Simulation summary

r²SCAN gives an Ag8 Ga7 O16 Sb1(-111) slab (space group P1) (remark: may be polar) a surface energy per unit area of 0.75 J/m^2. Experiment gives SnSe2 (P-3m1) an electron affinity of 5.18 eV (n-type). r2SCAN+rVV10 predicts that a CdI2-type stannic selenide(0001) slab has a semilocal EA of 5.40 eV and a semilocal IP of 6.03 eV. r2SCAN+rVV10 gives Zr5O2 (space group C2/c) an elongation ratio of the Wulff shape of 1.05, a degree of flatness of the equilibrium particle shape of 1.02, an area fraction of the dominant facet family in the Wulff shape of 22 %, an area-averaged γ of the equilibrium crystal shape (ECS) of 2.057 J/m^2, an energy of formation of a 5 nm nanocrystal of -1.479 eV per atom and an ECS sphericity of 0.95. r²SCAN gives Mg2HgCdSe4 (space group I-42m) a high-frequency dielectric constant ε_∞ (r2SCAN) of 5.85. PBEsol predicts that a zirconium digermanide(021) slab (space group Cmcm) has a work function φ of 4.61 eV. HSE06 gives K1 Na1 Nb1 O5 Pr1 (space group P4/nmm) (remark: 4f levels left out) a calculated E_gap of 4.82 eV. r2SCAN+rVV10 predicts that a scandium sesquitelluride(001) slab (space group Fddd) has a semilocal EA of 4.65 eV and a semilocal IP of 4.89 eV. r2SCANh predicts that Mg5ZnN4 (space group Pmmn) has a volume per atom of 12.1 Å^3/atom. Measurements on K1 La1 O4 Ti1 (P4/nmm) find a volume of 14.20 Å³/atom (298 K, diffraction). r²SCAN gives K1 La1 O4 Ti1 (space group P4/nmm) a volume per atom of 14.2 Å^3/atom. r²SCAN gives N32 Ta15 W1 Zn8 (space group Cm) an incompressibility of 198 GPa. HSE06 gives O4 Pd1 Sm2 (space group Cmce) a theoretical density of 8.06 g/cc and a signed distance to the hull of all other phases (positive above) of 16 meV per atom. r²SCAN predicts that Fe3 Ni13 (space group P-6m2) has a lowest energy change on exchanging the positions of two dissimilar atoms of -0.05 eV.